First-principles data

K2PbHgCl6 in R3 by HSE06 → hole effective mass mh* harmonically averaged over directions 0.736 m0
Mg3Y3ZnSi2 in P-62m by PET-OMat-S (machine-learned potential) (remark: without LO-TO splitting) → highest Γ-point phonon frequency 295 cm^-1
In3NPAs in Imm2 by r²SCAN → G_VRH 34.23 GPa, Young's modulus E in the Hill approximation 89.85 GPa, Poisson's ratio νH in the Hill approximation 0.312, hardness (Vickers, empirical estimate) 5.169 GPa, isotropic aggregate VP 4.707 km/s, transverse elastic wave velocity in the polycrystal 2.459 km/s
Ba2SbBr in R-3m by PBEsol → calculated VBM–CBM gap 0.80 eV
MgZr3Zn2NiAl2 in Amm2 by HSE06 → calculated VBM–CBM gap 0.00 eV
InGa3Al2P4As2 in Cm by SevenNet-l3i5+D3(BJ) (machine-learned potential) → G_VRH 34.98 GPa, Young's modulus E in the Hill approximation 90.51 GPa, highest zone-center phonon frequency of the computed cell 423.7 cm^-1, mixing energy relative to Ga2AlP2As and In2AlP2As in the Cm structure 7.773 meV atom⁻¹, Poisson's ratio νH in the Hill approximation 0.294, hardness (Vickers, empirical estimate) 5.282 GPa
TaNb3Se8 in R3m by HSE06+D3(BJ) → density of electronic states g(E) within roughly 0.4 eV on either side of the Fermi level 0.531 states/eV per atom, highest zone-center phonon frequency of the computed cell 298.3 cm^-1
fluorite-type nickel disilicide, uniaxially strained by +3% along [110] by r²SCAN+rVV10 → cell volume per atom 13.1 Å^3/atom; vs expt.: unstrained NiSi2 (Fm-3m): volume 13.17 Å³/atom (diffraction)
CuHg2ScSe4 in I-4 by ωB97X → calculated smallest valence-to-conduction band gap at the same k-point 5.788 eV
strontium peroxide in C2/c, P = 10 GPa by DD-RSH-CAM → calculated VBM–CBM gap 6.52 eV
Li2AcBSe3S in Cm by LDA+SOC → calculated VBM–CBM gap 1.37 eV
InGaAl2Sb4 in Cm by DD-r²SCANH → calculated VBM–CBM gap 1.12 eV